Computed values

formula	symmetry	case	experimental value	theory	result
tetragonal Co4Rh	No. 87	-1% biaxial strain in the (001) plane	-	r2SCAN meta-GGA	magnetization M 1.7 μ_B/atom
monoclinic O4TiZn2	No. 12	-	O4TiZn2 (spinel, Fd-3m): formation enthalpy = -1652.1 kJ/mol (298.15 K)	MACE-MPA-0 (machine-learned potential)	formation energy -2.2 eV/atom
Hf2TiSiC4	P3m1	-	-	HSE06 hybrid DFT	theoretical E_g 1.7 eV
LaAl	Pm-3m	-	LaAl (Cmcm): band gap = 0 eV (a metal, no gap)	HSE06 hybrid DFT	theoretical E_g 0.0 eV